Simulation summary

Within r2SCAN+rVV10, Bi<sub>2</sub>SnBa<sub>2</sub> (space group Immm, No. 71) is found to have a total magnetic moment per atom of 0.0 Bohr magnetons per atom. Within r²SCAN, ordered Rb<sub>0.5</sub>Li<sub>0.5</sub>N (space group Pmmm, No. 47) is found to have a volume of 20 Å³ per atom. Within r2SCAN, Reuss's bound at 300 K, terbium orthoniobate (space group I4<sub>1</sub>/amd, No. 141) is found to have a r2SCAN Reuss-averaged bulk modulus at 300 K of 135.5 GPa. Within HSE, SnP<sub>2</sub> (space group P-42<sub>1</sub>m, No. 113) is found to have a theoretical smallest direct gap of 1.90 eV and a D<sub>calc</sub> of 4.32 g cm⁻³. Within r²SCAN, PaC (space group Fm-3m) is found to have a formation energy of -0.6 eV per atom. Ag3Cr7O12 (space group P63/mcm) was studied in r2SCAN+U, where its shear modulus of elasticity equals 57 GPa and its elastic modulus equals 153 GPa. iron(III) arsenate (space group Cmmm, No. 65) was studied in HSE, where its volume equals 10 Å³ per atom. As measured, FeAsO4 (P21/c) has a volume of 12.36 Å³/atom (diffraction). Within HSE, CaB<sub>2</sub>C<sub>2</sub> (space group I4/mcm, No. 140) is found to have a theoretical smallest direct gap of 1.68 eV. PbK<sub>3</sub>RbGe<sub>3</sub> (space group P-43n, No. 218) was studied in r²SCAN, where its D<sub>calc</sub> equals 3.64 g cm⁻³, its energy relative to competing phases equals 11 meV per atom and its E<sub>coh</sub> equals 2.52 eV per atom. BaTiCN<sub>2</sub>F<sub>4</sub> (space group C2/m, No. 12) was studied in r2SCANh, where its total magnetic moment per atom equals 0.0 Bohr magnetons per atom. ScLaGe (space group P4/nmm, No. 129) was studied in r²SCAN, where its formation energy equals -0.8 eV per atom. Ga<sub>4</sub>CdAs<sub>2</sub>Se<sub>4</sub> (space group C222, No. 21) was studied in HSE, where its theoretical smallest direct gap equals 1.56 eV.